DFT results

At the PET-OMat-S (machine-learned potential) level, MgCd2CuO4 [R3m, #160] (remark: without LO-TO splitting) shows a highest zone-center phonon of 560 cm-1.
At the DFT-r2SCAN level, BeMn3Te4 [P3m1, #156] (at the lattice parameters of BeCd3Te4) (remark: without LO-TO splitting) shows a highest zone-center phonon of 419 cm-1.
At the DFT-PBEsol level, KRbLaYTe4 [P2/m] (+0.8% biaxial strain in the (001) plane) (remark: without LO-TO splitting) shows a highest zone-center phonon of 161 cm-1.
According to DFT-HSE06, PbO2 [Pnnm, #58] (at a pressure of 4.5 GPa) (remark: doubtful; without LO-TO splitting) has a highest zone-center phonon of 704 cm-1. Measurements on PbO2 (P42/mnm) at ambient pressure find a highest zone-centre phonon of 653 cm⁻¹ (Raman).
At the DFT-HSE06 level, CaMg2Pd3 [P4/mmm, #123] (at the lattice parameters of CaMg2Ag3) (remark: without LO-TO splitting) shows a highest zone-center phonon of 216 cm-1.
According to PET-OMat-S (machine-learned potential), ordered Sn0.25Ge0.125Si0.625 [P3m1, #156] ((0001) plane strained biaxially by +1.6%) (remark: without LO-TO splitting) has a highest zone-center phonon of 440 cm-1.
At the DFT-PBEsol level, La2TaNbSe8 [C2, #5] (remark: without LO-TO splitting) shows a highest zone-center phonon of 267 cm-1.
At the DFT-r2SCAN level, AlB2P3 [P3m1, #156] (uniaxial strain ∥ [0001]: -0.75%) (remark: without LO-TO splitting) shows a highest zone-center phonon of 772 cm-1.
According to PET-MAD-S 1.6 (machine-learned potential), TaRuPtPd [Pmmm, #47] (remark: without LO-TO splitting) has a highest zone-center phonon of 211 cm-1.
According to GFN1-xTB (tight binding), Zr3SSe5 [P3m1, #156] ((0001) plane strained biaxially by +2%) (remark: doubtful: it relaxed to a cell whose proportions differ from the given one's by over 8%; without LO-TO splitting) has a highest zone-center phonon of 239 cm-1.
At the DFT-PBEsol level, thortveitite (Sc2Si2O7) ((100) plane strained biaxially by -3%) (remark: without LO-TO splitting) shows a highest zone-center phonon of 1126 cm-1.
According to DFT-PBEsol, LaCoNiP2 [I-4m2, #119] ((001) plane strained biaxially by +1%) (remark: without LO-TO splitting) has a highest zone-center phonon of 348 cm-1.